First-principles data

With WC, we obtain for orthorhombic PbLaNaSeTe2 (space group Cmcm) a theoretical energy gap of 1.03 eV.
Calculations on rhombohedral ordered AlP0.5Sb0.5 (space group R3m) (at 1 GPa) with PBE0-1/3 yield a theoretical energy gap of 2.05 eV.
Calculations on rhombohedral ordered Sn0.4Ge0.6Se0.4Te0.6 (space group R3m) with DFT (r2SCAN) yield a theoretical energy gap of 0.30 eV.
With hybrid DFT (HSE06), we obtain for monoclinic MgCdHgSe3 (magnesium cadmium mercury selenide) (space group Cm) a theoretical energy gap of 1.54 eV.
Calculations on orthorhombic ordered Hf0.75Ti0.25Ir (space group Imm2) with hybrid DFT (HSE06) yield a theoretical energy gap of 0.00 eV.
Calculations on tetragonal LaScPt2Zn intermetallic (space group I-4m2) (+3% biaxial strain in the (001) plane, other dimensions held) with r2SCAN+SOC yield a theoretical energy gap of 0.00 eV.
With GW (G0W0@HSE06), we obtain for orthorhombic Ca2PF (space group Pmmn) (+2% biaxial strain in the (001) plane) a theoretical energy gap of 2.75 eV.
Calculations on cubic VPtGa intermetallic (space group F-43m) (on the lattice of TaPtGa) with PBEsol+DMFT yield a theoretical energy gap of 0.00 eV.
With DD-RSH-CAM, we obtain for NaLiSrBr4 (space group Cm) (at 2 GPa) a theoretical energy gap of 7.30 eV.
With hybrid DFT (HSE06), we obtain for orthorhombic TiTaGaAl intermetallic (space group Pmmm) a theoretical energy gap of 0.00 eV.
Calculations on Pt5GaP (space group P4/mmm) (-3% uniaxial strain along [110]) with rev-vdW-DF2 yield a theoretical energy gap of 0.00 eV.
Calculations on monoclinic germania (GeO2) (space group C2) with hybrid DFT (HSE06) yield a theoretical energy gap of 5.64 eV. When GeO2 (rutile, P42/mnm) is measured, the band gap is 4.68 eV.
With SCAN, we obtain for tetragonal YZr2Au intermetallic (space group P4mm) a theoretical energy gap of 0.00 eV.
Calculations on wurtzite ZnTe (space group P63mc) (+1.5% biaxial strain in the (10-10) plane, other dimensions held) with r2SCAN+D3(BJ) yield a theoretical energy gap of 1.71 eV. When ZnTe (P63mc) is measured, the band gap is 2.3 eV (nanostructure, micro-photoluminescence of single nanowires at room temperature).
With DD-RSH-CAM, we obtain for zinc blende aluminum nitride a theoretical energy gap of 5.45 eV. In experiments on it, the band gap is 5.34 eV (zinc blende, indirect).
With DFT (r2SCAN), we obtain for rhombohedral ordered CdS0.8Te0.2 (space group R3m) a theoretical energy gap of 0.24 eV. Experiment gives CdS0.8Te0.2 (alloy) an optical gap of 2.0 eV (film, direct allowed transition, Tauc plot).